Calculated properties

PBEsol+DMFT predicts that the La-Rh-Hg compound La2Rh3Hg (space group R-3m) has a largest lasting moment of a d shell in the paramagnet of 0.056 μB, a largest instantaneous moment of a d shell of 1.200 μB and a mass enhancement of the quasiparticles of 1.111.

DFT-LDA predicts that C28H14S2 (space group P-1) has a calculated smallest direct gap of 1.408 eV.

r²SCAN predicts that VFe2C (space group Pna21) (remark: doubtful) has a calculated band gap of 0.00 eV.

GLLB-SC predicts that NaBrF2 (space group R-3m) (at 10 GPa) (remark: doubtful: the differences between the cells may be largely numerical noise or rounding) has a hole mass (harmonic mean over directions) of 0.954 m_e.

SOGGA gives Ba2Ca2AsBiS (space group I4mm) (on the lattice of Ba2Ca2SbBiS) a hole mass (harmonic mean over directions) of 0.204 m_e.

PET-MAD-S 1.6 (machine-learned potential) gives Si (space group Ia-3) a volume of 18.4 Å³ per atom. In experiments on Si (Ia-3), the volume is 18.26 Å³/atom (diffraction).

HSE predicts that CN (space group Pnnm) (at 4 GPa) has a calculated band gap of 5.42 eV.

GFN1-xTB (tight binding) gives 1T-MoS2 (at 4 GPa) (remark: doubtful: it relaxed to a cell whose proportions differ from the given one's by over 8%) a volume of 16.8 Å³ per atom. Experiment gives MoS2 (R3m) at ambient pressure a volume of 17.73 Å³/atom (diffraction).